Calculated properties

compound, symmetry, case, functional, result, experiment
NiAg2Cu4, I4mm, pressurized to 12 GPa, PBEsol, volume change -6.411 %, -
rock-salt ZrC, Fm-3m, -, r2SCAN, "DOS near EF (about ±0.2 eV) 0.134 states/eV per atom; unscreened plasma energy averaged over polarisation directions 3.223 eV; bulk resistivity × MFP, directional mean 32.28 10⁻¹⁶ Ω m²", -
h-MgO, P6_3/mmc, "+2.25% strain along the [0001] axis, no transverse cell relaxation", PBE, strain energy Es 3.670 meV per atom; uniaxial tensile stress (negative in compression) 4.715 GPa, -
3R-MoS2, -, under uniaxial strain of +0.8% in the [11-20] direction, r2SCAN+rVV10, cell volume per atom 18 Å^3/atom, unstrained MoS2 (R3m): volume 17.68 Å³/atom (diffraction)
TaNbAsP, Imm2, -3% biaxial strain in the (001) plane, PBE, cell volume per atom 16 Å^3/atom, -
VP2O7, P2_1/c, -0.8% (001) biaxial strain, PBEsol, largest O–ligand distance in the first coordination shell 1.605 Å; strain perpendicular to the (001) plane 0.069 %, -
CoFe, Cmm2, +1.5% (010) biaxial strain, PBEsol, magnetization M 2.1 μ_B/atom, unstrained CoFe (Pm-3m): saturation moment per atom 2.5 μB (0 K)
SnHf2SiO8, Imm2, -, SevenNet-l3i5 (machine-learned potential), cell volume per atom 11 Å^3/atom, -